formula, space group, system, functional, remark, bulk modulus B [GPa], observed
TaCuGe2, P4/nmm, -, GGA-PBEsol, -, 164, -
SrH2PbO2Cl2, Cm, -, HSE03, -, 27, -
ZrTa2Al4, "I4/mmm, #139", -, EAM (force field), -, 119, -
Ta2CrMn2Fe, "C2/m, #12", -, GGA-PBEsol, -, 251, -
orthorhombic FeS2, -, at 2 GPa, GGA-PBEsol, -, 183, "FeS2 (Pnnm): bulk modulus = 146.5 GPa (powder, high-pressure X-ray diffraction)"
KLiIn2Se4, I-4, -, PET-OMat-S (machine-learned potential), doubtful: it relaxed to a cell whose proportions differ from the given one's by over 8%, 23, -
Hf4PtPd, "P4/mmm, #123", -, GGA-PBEsol, -, 156, -
Ta2V2Si4SbP3, "I4mm, #107", -, SevenNet-0 (machine-learned potential), -, 157, -
Ba2Au2Sn, "Immm, #71", -, HSE06, -, 42, -
Sc2In2GaN5, R-3m, -, GGA-PBEsol, -, 200, -
Mg3Zn3HfO8, "C2/m, #12", -, GGA-PBEsol, -, 140, -
Sc2SSe2, "Immm, #71", -, PET-MAD-S 1.6+D3(BJ) (machine-learned potential), -, 54, -
V2CSb, "P63/mmc, #194", -, HSE06, -, 145, -
ZrRu2TaN4, "P2/m, #10", -, GGA-PBEsol, -, 326, -
Pt2CoAl3, P4/mmm, -, PET-OMat-S (machine-learned potential), -, 180, -
Pd5Li, Cmmm, -, GGA-PBEsol, -, 163, -
La2AuO2, "I4/mmm, #139", -, GGA-PBEsol, -, 71, -
LiTaPtHg, "F-43m, #216", -, PET-OMat-S (machine-learned potential), -, 154, -
Cs3TeO4F, "P-43m, #215", -, GGA-PBEsol, -, 23, -
YInSe3, "R3c, #161", -, SevenNet-0 (machine-learned potential), -, 53, -
MgSc2O4, "R3m, #160", -, GGA-PBEsol, -, 156, -
CaAlIn, "I4/mmm, #139", -, PET-OMat-S (machine-learned potential), -, 40, -
Sc2SeTe2, "R-3m, #166", -, rVV10, -, 34, -
YRhCuZn, "F-43m, #216", -, GGA-PBEsol, -, 117, -
NbV2S3, "R32, #155", -, GGA-PBEsol, -, 188, -
CaAlLaGa, F-43m, -, PET-OMat-S (machine-learned potential), -, 42, -
MgZr4Cu, "P4/mmm, #123", -, SevenNet-l3i5 (machine-learned potential), -, 76, -
ZnCu6Si, "P-6m2, #187", -, PET-MAD-S 1.6 (machine-learned potential), -, 137, -
Zr2Ta3Al, "Cmmm, #65", -, PET-MAD-S 1.6 (machine-learned potential), -, 126, -
Ti3TaO, "Pm-3m, #221", -, MACE-MPA-0 (machine-learned potential), -, 141, -
B4N2PAs, "R3m, #160", -, SevenNet-l3i5 (machine-learned potential), doubtful: it relaxed to a cell whose proportions differ from the given one's by over 8%, 198, -
Mg2LaPd2, "I4/mmm, #139", -, GGA-PBEsol, -, 76, -